| Crystal | Space group | System | measured | Method | Remark | Result |
|---|---|---|---|---|---|---|
| Nd3Fe6Rh3Si5 | P-62m, hexagonal | - | - | GGA-PBE | - | lattice constant a 9.707 Å; lattice constant c 3.031 Å |
| MgAg2FeF7 | Ima2, orthorhombic | - | - | r²SCAN | - | net moment 0.00 μB/atom |
| MnBi | P6_3/mmc, hexagonal | - | formation enthalpy -4.7 kcal/mol, or -0.102 eV/atom (298 K) | SevenNet-0 (machine-learned potential) | - | energy of formation 0.20 eV/atom |
| TiRuO4 | P2_1/c, monoclinic | (010)-plane biaxial strain: +3% | - | GGA-PBEsol | - | calculated band gap 0.00 eV |
| HfCoNiSi2 | I-4m2, tetragonal | - | - | GGA-PBEsol | - | energy of formation -0.81 eV/atom |
| Au3Fe | C2/m, monoclinic | - | - | GGA-PBE | - | mean distance from the Au site to its 12 nearest neighbours 2.878 Å |
| Li3PS4 | I-42m, tetragonal | - | - | GGA-PBEsol | - | mean electron mass 1.13 m_e |
| In8Te2Se5S | - | nanosheet, uniaxially strained in-plane by -3%, normal to a shortest lattice vector | - | PBE+D3(BJ) | - | calculated smallest direct gap 1.726 eV |
| hcp Ag | - | - | - | WC | - | density of states within about 0.2 eV of the Fermi level 0.285 states/eV per atom; mean Fermi velocity 13.39 10⁵ m/s |
| W3MoSe8 | P-6m2, hexagonal | (0001)-plane biaxial strain: -1% | - | GFN1-xTB (tight binding) | - | volume 18.7 Å³/atom |
| Cu2ZnSnS4 | I-42m | +0.8% biaxial strain in the (001) plane | - | GGA-PBE | - | calculated band gap 0.00 eV |
| Sc3Al2N5 | I4/mmm, tetragonal | - | - | optB86b-vdW | - | energy of formation -1.80 eV/atom |
| 6H-ZnSe | P6_3mc, hexagonal | uniaxial [1-100] strain of -1.5% | unstrained ZnSe (F-43m): volume 22.55 Å³/atom (diffraction) | Stillinger-Weber (force field) | - | volume 22.6 Å³/atom |
| zinc-blende SnGe | - | - | - | GGA-PBEsol | doubtful | density of states within about 0.2 eV of the Fermi level 0.054 states/eV per atom |
| YGaAl2O6 | R32, rhombohedral | (0001)-plane biaxial strain: +2% | - | GGA-PBE | - | strain normal to the (0001) plane -1.381 % |
| Mn2PbBi | Amm2, orthorhombic | - | - | GGA-PBE | - | energy of formation 0.34 eV/atom |